- cadmium gallium sulfide (space group I$\bar{4}$), on the lattice of CoGa2S4: LDA calculated E$_{g}$^dir 2.157 eV; vs experimental value: unstrained CdGa2S4 (I-4): smallest direct gap = 3.44 eV (optical absorption)
- GaAlO3 (space group R3m), at 1 GPa: LDA (VWN) calculated E$_{g}$^dir 2.581 eV; vs experimental value: GaAlO3 (alloy, R-3c): band gap = 6.45 eV (film, XPS energy-loss onset)
- 3C-carborundum, -0.5% biaxial strain in the (111) plane: CAM-B3LYP calculated E$_{g}$^dir 9.128 eV, strain-induced change in total energy 1.133 meV atom⁻¹, avg. in-plane stress (+ = tension) -3.285 GPa; vs experimental value: unstrained SiC (3C, F-43m): smallest direct gap = 6.0 eV (298 K)
- SnSi3 (space group Pmmn): mBJ calculated E$_{g}$^dir 1.022 eV
- Sn3PtS4Se2Te2 (space group P1): rVV10 calculated E$_{g}$^dir 0.476 eV
- CdNaP (space group F$\bar{4}$3m): HSE06 calculated E$_{g}$^dir 0.889 eV
- dolomite-type C$_{2}$MgO$_{6}$Sr: HISS+SOC calculated E$_{g}$^dir 8.305 eV
- Al$_{4}$CdMgO$_{8}$ (space group F$\bar{4}$3m): HISS calculated E$_{g}$^dir 6.458 eV